Simulation summary

* M'-lutetium orthotantalate (P2/c, no. 13), biaxially strained by +0.75% in the (010) plane: r²SCAN unit-cell parameter a 5.106 angstrom, b-axis length 5.380 angstrom, unit-cell parameter c 5.290 angstrom, crystal density 9.652 g cm⁻³, average nearest-neighbor distance ⟨d_NN⟩ 1.977 angstrom, minimum distance from O to its nearest neighbors 1.877 angstrom; vs measured: LuTaO4 (M'-type fergusonite, P2/a, P2/c): a = 5.237, b = 5.424, c = 5.058 Å (ceramic, P2/a setting, powder XRD, on the paper's own axes); unstrained LuTaO4 (phase not stated): density = 9.75 g/cm³
* TaCu3 (P-6m2): TM volume 13.4 Å³/atom
* Cd4SnS2Se3 (R-3m): r²SCAN heat of formation -0.61 eV/atom
* Ni4Ge (P-1, no. 2), lattice parameters set to Pd4Ge values: HSE theoretical energy band gap 0.00 eV
* Bi2Sb4SeTe8 (Cm), +2.4% biaxial strain in the (001) plane: HSE06+D3 unit-cell parameter a 22.77 angstrom, b-axis length 4.378 angstrom, unit-cell parameter c 11.19 angstrom, crystal density 6.702 g cm⁻³, average nearest-neighbor distance ⟨d_NN⟩ 2.988 angstrom, minimum distance from Sb to its nearest neighbors 2.718 angstrom
* InGaS3 (Cmc21), -1% uniaxial strain along [001]: rev-vdW-DF2 average electron effective mass 0.19 m₀
* C3H12AlN (R3m): HSE06+D3(BJ) (remark: doubtful) direction-averaged hole mass m_h (harmonic mean) 3.535 m₀
* Ti3MoCo2Si3 (Amm2, no. 38), biaxially strained by -2% in the (001) plane: GGA-PBEsol near-Fermi-level density of states (DOS, window half-width ≈ 0.2 eV) 0.539 states/eV per atom, elastic strain energy 12.32 meV per atom, direction-averaged in-plane stress σ_ip (positive for tension) -7.718 GPa